Simulation summary

1. ordered InSe$_{0.5}$S$_{0.5}$ (space group Pmn2$_1$, #31), (100) surface, 6.1 Å thick: DFT-PBE EA 4.6 eV
2. Hf$_2$ZrSe$_3$Te$_3$ (space group Cm, #8), 2D sheet, 1 monolayer: PBE+D3(BJ) cleavage energy 0.4 J/m^2
3. chalcopyrite AgInSe2 (space group I-42d), (110) surface, 6.4 Å film: PBEsol+D3(BJ)-ATM calculated energy gap 1.2 eV [experimental value: bulk AgInSe2 (chalcopyrite, I-42d): band gap = 1.24 eV]
4. HfZrTiCN$_2$ (space group Amm2, #38): DFT-PBEsol (remark: doubtful: the k-mesh, or the interpolation on it, may be too coarse) electronic density of states near the Fermi level (within about 0.4 eV) 0.298 states/eV per atom
5. zinc-blende Si$_{0.5}$Ge$_{0.5}$: DFT-PBE crystallographic density D$_x$ 3.817 g/cm^3, mean nearest-neighbour (NN) spacing 2.423 angstrom, average distance between Si and its 4 nearest neighbours 2.423 angstrom, average distance between Ge and its 4 nearest neighbours 2.423 angstrom
6. Cu$_2$HfP$_2$ (space group P$\bar{3}$m1, #164), Te$_\text{P}$, substituted fraction x = 1/12: DFT-PBE electronic density of states near the Fermi level (within about 0.4 eV) 0.186 states/eV per atom
7. SnSi$_5$ (space group Imm2, #44), (010) surface, 17.8 Å thick hydrogen-passivated film: DFT (LDA) EA 3.9 eV
8. AlInSc2O6 (space group Cm): DFT-PBEsol ΔE$_f$ -2.9 eV atom⁻¹
9. FeCl$_2$ (space group P4$_2$/mnm, #136): DFT (LDA) (remark: not the ground state) average volume per atom 19 Å³ per atom [experimental value: FeCl2 (R-3m): volume = 21.91 Å³/atom (diffraction)]
10. Cu2ZnSnS4 (space group I-42m), neutral Cu vacancy, 32-atom cell: DFT-PBEsol average outward displacement of the defect's nearest neighbors -0.070 angstrom, maximum change in position of a host atom 0.071 angstrom
11. In3Sn (space group I4/mmm): DFT-PBEsol ΔE$_f$ 0.0 eV atom⁻¹
12. LiC6 (space group P6/mmm): DFT-PBEsol lattice constant a 4.310 angstrom, c-axis length 3.632 angstrom, crystallographic density D$_x$ 2.245 g/cm^3, mean nearest-neighbour (NN) spacing 1.560 angstrom, shortest interatomic distance 1.434 angstrom [experimental value: a = 4.305, c = 3.706 Å (first-stage graphite intercalation compound)]
13. MnBi$_2$Te$_4$, neutral V$_\text{Te}$ (next to 3 Bi) in a sheet, 28-atom supercell: DFT (r2SCAN) (remark: doubtful) VBM depth below vacuum 4.6 eV
14. Ta$_4$NbVN$_6$ (space group P$\bar{6}$, #174): DFT-PBEsol ΔE$_f$ -1.3 eV atom⁻¹
15. MgZnGe$_4$O$_{10}$ (space group Amm2, #38): SevenNet-l3i5 (machine-learned potential) B$_0$ 162 GPa
16. YScB$_4$ (space group Pmmm, #47): DFT (r2SCAN) average volume per atom 11 Å³ per atom
17. ScS, (110) film, about 11 Å thick: DFT-PBEsol electronic density of states near the Fermi level (within about 0.2 eV) 0.467 states/eV per atom
18. Sb$_4$Ga$_2$Se$_6$Te$_3$ (space group Cm, #8), 2D sheet, 1 monolayer: PBE+D3(BJ) mean nearest-neighbour (NN) spacing 2.670 angstrom, height difference Δz between the highest and lowest atoms 7.384 angstrom, lattice constant a 4.056 angstrom, lattice constant b 20.62 angstrom
19. Ge$_2$Si (space group C2/m, #12), (100) surface, 12.0 Å thick hydrogen-passivated film: HSE06@PBE EA 3.2 eV
20. NaTiNBr (space group R3m, #160), S$_\text{Br}$, 25% S doping: DFT-PBE electronic density of states near the Fermi level (within about 0.4 eV) 0.489 states/eV per atom, spin polarization near E$_F$ 27.24 %, net spin magnetisation per cell 1.691 μB, maximum local spin moment 0.428 μB
21. Be$_4$CuZn (space group F$\bar{4}$3m, #216), neutral Cu$_\text{Zn}$, 48-atom supercell, referenced to the pure elements: DFT-PBE defect formation energy -0.6 eV
22. NiCu (space group P$\bar{6}$m2, #187): DFT-PBE (remark: doubtful: it includes the strain energy of another functional's geometry) ΔE$_f$ 0.1 eV atom⁻¹
23. AuHgTeI (space group Pmma): PET-OMAD-S (machine-learned potential) ΔE$_f$ -0.1 eV atom⁻¹
24. Ti$_5$Nb (space group P6/mmm, #191), Zr$_\text{Ti}$ (14-fold site), substituted fraction x = 1/30: DFT (r2SCAN) ΔE$_{sub}$ 0.3 eV
25. wurtzite CdTe (space group P63mc), (10-10) surface, 16.2 Å film: DFT-PBE specific surface energy 0.2 J/m^2
26. HfCo$_2$Si (space group P4/mmm, #123): DFT-PBE electronic density of states near the Fermi level (within about 0.2 eV) 0.709 states/eV per atom, ⟨v$_F$⟩ 2.903 10⁵ m/s
27. Cd$_4$Mg$_3$ZnSe$_3$Te$_5$ (space group Pm, #6): GLLB-SC hole effective mass (harmonic mean over directions) 0.390 m_0
28. Rh$_3$Al (space group P6$_3$/mmc, #194), neutral V$_\text{Rh}$, Rh-rich environment, 24 atoms per supercell: DFT (r2SCAN) defect formation energy 1.7 eV
29. Ta (space group Im-3m): AM05 electronic density of states near the Fermi level (within about 0.4 eV) 1.272 states/eV per atom
30. ordered CoGe$_{0.4}$Si$_{0.6}$ (space group P4/mmm, #123): MACE-MPA-0 (machine-learned potential) (remark: without LO-TO splitting) highest Γ-point phonon frequency 398 cm-1
31. 3C-SiC (space group F$\bar{4}$3m, #216), (110) surface, 10.8 Å thick hydrogen-passivated film: PET-OMat-S (machine-learned potential) E$_{surf}$ with the bulk solid and H$_2$ molecules as reference states -0.188 J/m^2
32. ordered Ga$_{0.5}$Al$_{0.5}$Sb (space group Cm, #8), (010) surface, 8.4 Å thick: PET-MAD-S 1.6 (machine-learned potential) specific surface energy 0.5 J/m^2